Computed values

Compound & Symmetry & System & Functional & Remark & Result & expt. \\
\hline
YRhTe & F-43m & - & SCAN & doubtful: it includes the strain energy of another functional's geometry & formation energy per atom -1.3 eV per atom & - \\
CoPd3Si8 & Pm-3m & - & MS-B86bl & - & electronic DOS in a window of about ±0.4 eV centered on the Fermi energy 0.234 states/eV per atom & - \\
chalcopyrite CdSiAs2 & I-42d & +1% biaxial strain in the (100) plane & HISS & without LO-TO splitting & highest phonon wavenumber at q = 0 (without LO–TO splitting) 406 cm⁻¹ & - \\
CdRh2O4 & Fd-3m & - & DFT (r2SCAN) & - & density 7.462 g/cm³; average distance from each atom to its closest neighbor 2.071 angstrom; a 8.795 angstrom; avg. NN distance at the Cd site (4 neighbors) 2.177 angstrom & a = 8.722 Å (powder, experimental value quoted from earlier work) \\
Au4Si & I-42m & - & optB88-vdW & - & electronic DOS in a window of about ±0.2 eV centered on the Fermi energy 0.116 states/eV per atom & - \\
AsSeCl & R3m & - & r2SCAN+D3(BJ) & - & lowest zone-center optical phonon frequency (negative if imaginary) 96.67 cm⁻¹ & - \\
aluminum niobate & P2/c & (100) in-plane biaxial strain of +2% & DFT (r2SCAN) & - & ε(0) 25 & unstrained AlNbO4 (C2/m): static permittivity = 12 (ceramic, at microwave frequency) \\
TaNbRu$_{4}$Cu$_{2}$ intermetallic & I4/mmm & - & DFT (PBEsol) & - & electronic DOS in a window of about ±0.2 eV centered on the Fermi energy 0.997 states/eV per atom; Hill-averaged shear modulus G$_{H}$ 112.9 GPa; Young's modulus (Voigt–Reuss–Hill average) 296.4 GPa; single-crystal elastic constant C11 417.0 GPa; single-crystal elastic constant C12 135.0 GPa; single-crystal elastic constant C13 232.9 GPa & - \\
cesium lithium magnesium oxide CsLiMgO$_{2}$ & C2/m & - & SCAN+rVV10 & - & theoretical electronic band gap 4.2 eV & - \\
Pb4SSe2Te & R3m & at 6 GPa & PET-OMAD-S (machine-learned potential) & - & V/N 26 Å³/atom & - \\
YScAl2N4 & C2/m & +1.2% biaxial strain in the (010) plane & HSE12s & - & theoretical minimum direct band gap 2.821 eV & - \\
Cs2 Mg1 Si1 Te4 & #121 & - & TPSS & - & V/N 39 Å³/atom & - \\
magnesium copper silver antimonide Mg$_{4}$Cu$_{3}$AgSb$_{4}$ & P-43m & - & DFT (LDA) & - & formation energy per atom -0.3 eV per atom & - \\
TiCr3Al2 & P4/mmm & - & PBEsol+SOC & - & net magnetic moment μ 1.1 μ_B/atom & - \\
LaHf$_{2}$Ga$_{2}$ intermetallic & I4/mmm & - & DFT (r2SCAN) & - & electronic DOS in a window of about ±0.2 eV centered on the Fermi energy 1.093 states/eV per atom; direction-averaged Drude plasma frequency 4.170 eV; Drude ħω_p (ab-plane component) 3.660 eV; ħω_p,c 5.037 eV; direction-averaged ρλ 12.17 10⁻¹⁶ Ω m²; product of resistivity and electron mean free path in the ab plane 13.95 10⁻¹⁶ Ω m² & - \\
Cu3Au-type NbIr$_{3}$ & - & - & DFT (PBEsol) & without LO-TO splitting & highest phonon wavenumber at q = 0 (without LO–TO splitting) 174 cm⁻¹ & - \\